SevenNet-0 (machine-learned potential) predicts that Al4CuMgO8 (space group F-43m) has a shear modulus (Hill average) of 72.36 GPa, a Young's modulus (Hill average) of 191.3 GPa, an elastic constant C11 of 235.9 GPa, an elastic constant C12 of 150.6 GPa and an elastic constant C44 of 103.0 GPa.
PBEsol gives BaSrTi2O6 (space group Amm2) (+1% biaxial strain in the (010) plane, other dimensions held) a mean distance to the nearest neighbour of 2.062 Å, a shortest distance from Ti to its first shell of neighbours of 1.870 Å and a longest distance from Ti to its first shell of neighbours of 2.111 Å.
PBEsol predicts that ordered Ge0.25Si0.75O2 (space group Immm) has a calculated smallest direct gap of 3.813 eV.
PBE gives In2GaSb3 (space group Imm2) a lowest optical phonon at the zone centre (negative if imaginary) of 42.56 cm⁻¹.
HSE06@PBE predicts that CK (space group I4_1/acd) has a calculated band gap of 4.5 eV.
r2SCANh+D4 gives Br4Pa (space group I4_1/amd) a calculated band gap of 1.9 eV.
PBEsol gives GeO6Si2 (space group C2) ((001) plane strained biaxially by -2.4%) a calculated smallest direct gap of 4.868 eV.
PET-OMat-S (machine-learned potential) gives Fe9Ga2Ge (space group I4/mmm) a lowest optical phonon at the zone centre (negative if imaginary) of 92.49 cm⁻¹.
PET-OMat-S+D3(BJ) (machine-learned potential) predicts that PbCd3Se4 (space group Cm) has a bulk modulus of 32 GPa.
LDA predicts that AuAlO2 (space group R-3m) has a bulk modulus of 209 GPa.
PET-OMat-S (machine-learned potential) gives Ag3Cu2NiSn2 (space group Pm) ((001) plane strained biaxially by -2.25%) a volume of 16 Å³/atom.
PBE gives AgCuSn2 (space group Pmm2) a density of states within about 0.2 eV of the Fermi level of 0.370 states/eV per atom and a mean Fermi velocity of 9.278 10⁵ m/s.
In the lab, HfRh3 (Pm-3m) at ambient pressure shows a volume of 14.96 Å³/atom (diffraction). r2SCAN predicts that HfRh3 (space group Pm-3m) (at 8 GPa) has a volume of 15 Å³/atom.
HSE06 predicts that an atomically thin sheet of PtSe8SnZr2 has an electron affinity of 4.9 eV.
GFN1-xTB (tight binding) gives an atomically thin sheet of ordered MoSe0.5S1.5 (+1.2% uniaxial strain along the shortest lattice vector) a calculated smallest direct gap of 1.344 eV.
PBEsol gives InGaPSb (space group P3m1) (remark: without LO-TO splitting) a highest zone-center phonon frequency of 329 cm-1.